Simulation summary

| crystal | space group | case | measured | theory | remark | result |
|---|---|---|---|---|---|---|
| (100)-oriented tetragonal SrBa2BN3 surface | P4/mmm | terminated by half a plane of Ba2N, with SrBN2 beneath, from the bulk band edges | - | HSE06 | The ionisation energy lies outside the usual range, so it may be wrong | VBM depth below vacuum 1.74 eV |
| monoclinic MnSbSe4 | P2/m | - | - | r²SCAN+rVV10 | - | shortest Mn–Se bond length 2.51 Å; shortest Sb–Se bond length 2.71 Å |
| (331)-oriented vacancy-ordered double perovskite ZrRb2Cl6 surface | Fm-3m | terminated by 2 Cl (out of RbCl3), with RbCl (out of RbCl3) and Zr beneath, from the bulk band edges | - | r²SCAN+rVV10 | - | conduction band minimum below the vacuum level 3.60 eV |
| (001)-oriented monoclinic As2Se2S surface | C2/m | As-terminated, with Se beneath | - | r²SCAN+rVV10 | - | surface energy γ 0.26 J/m² |
| tetragonal GaMg2AgTe4 | I-42m | Te monovacancy (V_Te) | - | r²SCAN+rVV10 with HSE06 band edges | - | zero-phonon line (ZPL) for hole capture at q = +1 1.09 eV; lattice relaxation energy for hole capture by the +1 charge state 0.62 eV; mean phonon energy E_ph for capture of a hole by the +1 charge state 13 meV; lower bound on the Huang–Rhys factor S for hole capture in charge state +1 48.6; classical hole capture barrier from the configuration coordinate diagram (initial charge +1) 0.09 eV; free-to-bound emission peak (radiative hole capture, initial q = +1) 0.47 eV |
| (103)-oriented orthorhombic InAg2SrGe surface | Imm2 | terminated by half a plane of In, with 2 Ag beneath | - | r2SCAN | - | E_vac − E_F 3.76 eV |
| sanbornite (BaSi2O5) | - | (210) surface, terminated by half a plane of O, with O and Ba beneath, from the bulk band edges | - | HSE06 | - | conduction band minimum below the vacuum level 1.51 eV |
| (112)-oriented tetragonal ordered Mg0.5Zn0.5S surface | P-4m2 | MgZnS2-terminated, with MgZnS2 beneath | - | r2SCAN | - | change in distance of the outermost S atoms from the slab midplane on relaxation 0.10 Å; change in distance of the outermost Zn atoms from the slab midplane on relaxation -0.45 Å; change in distance of the outermost Mg atoms from the slab midplane on relaxation -0.33 Å |
| (100)-oriented orthorhombic NiNd2BaO5 surface | Immm | NiNd2BaO5-terminated, with NiNd2BaO5 beneath | - | r²SCAN+U | - | surface energy γ 1.29 J/m² |
| hexagonal EuBr2F | P6_3/mmc | - | - | r²SCAN+rVV10 | - | on-site magnetic moment m_Eu 6.11 μB; on-site magnetic moment m_Br -0.12 μB |
| monoclinic SnBa3P3 | P2_1/c | P monovacancy (V_P), 4e site at (0.34, 0.03, 0.08), most favorable growth conditions for the defect | - | r²SCAN+rVV10 with HSE06 band edges | - | defect formation enthalpy with the Fermi energy at midgap 0.81 eV |
| (101)-oriented tetragonal Zn2BaP2 surface | I4/mmm | terminated by half a plane of Ba, with Zn beneath, from the bulk band edges | Zn2BaP2 (I4/mmm): ionisation energy = 4.9 eV (powder, photoelectron yield spectroscopy) | r2SCAN | - | VBM depth below vacuum 2.47 eV |
| AgZn2GaSe4 | I-42m | Al on Zn's site | - | HSE06 | - | (+/0) level relative to the valence band maximum 1.82 eV; (+/0) level's depth below the conduction band minimum 0.02 eV |
| K3Ag3As2 | R-3m | interstitial Ag | - | r²SCAN+rVV10 with HSE06 band edges | - | number of unpaired electrons in the +1 charge state 0.00; number of unpaired electrons in the 0 charge state 1 |
| CoxMg1−xF2 (x = 0.25) | P4_2/mnm | random-alloy phase | - | r²SCAN+U | - | formation energy -3.48 eV/atom |
| rhombohedral YOF | - | C interstitial migration, 4+ charge state | - | HSE06 | In r2SCAN a form with the displaced host atom further from the guest, or the host further rearranged, lies up to 0.2 eV below the lowest compact form; In r2SCAN the search met a form with two or more host atoms on other elements' sites, 1.8 eV under the path's top | E_m in the (0 0 1) plane 1.36 eV |
| (010)-oriented triclinic C9H11Cd2NO13 surface | P-1 | terminated by half a plane of H2O2, with H beneath | - | r²SCAN+rVV10 | - | surface energy γ 0.38 J/m² |
| ethylene glycol (C2H6O2) | - | O monovacancy (V_O), Wyckoff position 4a (0.01, 0.65, 0.89) | - | r²SCAN+rVV10 with HSE06 band edges | Its formation energy is below zero at every Fermi level, so either the crystal takes up this defect in bulk, or a competing phase that would limit it isn't listed | (2+/0) level relative to the valence band maximum 1.48 eV; (2+/0) level's depth below the conduction band minimum 5.95 eV; (0/-) level relative to the valence band maximum 7.16 eV; (0/-) level's depth below the conduction band minimum 0.28 eV |
| hexagonal SnGa5Ba5 | P-6m2 | neutral Sn monovacancy (V_Sn), Sn-rich chemical potentials | - | r2SCAN | - | unrelaxed formation energy E_f 2.78 eV |
| rock-salt VN | Fm-3m | (311) surface, ending in half a plane of V over N | - | r2SCAN | - | surface energy γ 1.96 J/m² |
| In0.625Ga0.375Se | R3m | random alloy | - | HSE06 | - | calculated E_g (with SOC) 1.34 eV; calculated band-gap bowing 0.20 eV |
| GdAlxGa1−xO3 (x = 0.75) | Pnma | random-alloy phase | - | r2SCAN | - | average sphere-integrated spin moment magnitude per Gd atom 6.86 μB |
| PbF4 | I4/mmm | - | - | r²SCAN+rVV10 | - | E_exf 27.6 meV/Å²; layer exfoliation energy (ΔE_exf) 101 meV atom⁻¹; monolayer E_vac − E_VBM 11.05 eV |
| orthorhombic SrBa2O3 | Immm | O interstitial (O_i) | - | HSE06 | further charges may be stable | (0/2-) level relative to the valence band maximum 2.40 eV; (0/2-) level's depth below the conduction band minimum 1.14 eV |
| half-Heusler GaPtTa | - | C-for-Ga substitution (C_Ga) | - | r²SCAN with HSE06 band edges | further charges may be stable | (+/2-) level relative to the valence band maximum 1.04 eV; (+/2-) level's depth below the conduction band minimum 0.59 eV; (2-/3-) level relative to the valence band maximum 1.09 eV; (2-/3-) level's depth below the conduction band minimum 0.54 eV |
| (001)-oriented orthorhombic SnO2 surface | Pbcn | O-terminated, with Sn, O, O, Sn, O, O and Sn beneath | - | r2SCAN | - | change in distance of the outermost O atoms from the slab midplane on relaxation 0.03 Å |
| monoclinic GaScBi2O6 | P2_1/c | O monovacancy (V_O), 4e site at (0.15, 0.19, 0.45), most favorable growth conditions for the defect | - | r²SCAN with HSE06 band edges | further charges may be stable | energy of formation for net charge +2 with the electron chemical potential at the VBM -2.57 eV; energy of formation for net charge +1 with the electron chemical potential at the VBM 0.11 eV; energy of formation for net charge 0 with the electron chemical potential at the VBM 2.52 eV; energy of formation for net charge -1 with the electron chemical potential at the VBM 5.35 eV; energy of formation for net charge -2 with the electron chemical potential at the VBM 7.80 eV |
| (111)-oriented tetragonal PdLaSiN surface | P4/nmm | Si-terminated, with LaN beneath | - | r2SCAN | - | mean of the two principal surface stresses (tension positive) 1.2 N/m |
| (100)-oriented cubic InLaF6 surface | Fm-3m | F-terminated, with LaInF4 beneath, from the bulk band edges | - | r2SCAN | - | VBM depth below vacuum 10.35 eV |
| (112)-oriented tetragonal Pt5MgGe surface | P4/mmm | terminated by 2 Pt, with MgPtGe beneath | - | r2SCAN | - | E_vac − E_F 5.10 eV |
| (102)-oriented tetragonal InAg2BS4 surface | I-4 | S-terminated, with Ag2InBS2 beneath, from the bulk band edges | - | HSE06 | - | VBM depth below vacuum 6.34 eV |
| (100)-oriented tetragonal Zn3IrCa surface | P4/nmm | terminated by half a plane of Zn, with CaIrZn beneath | - | r2SCAN | - | mean of the two principal surface stresses (tension positive) 1.3 N/m |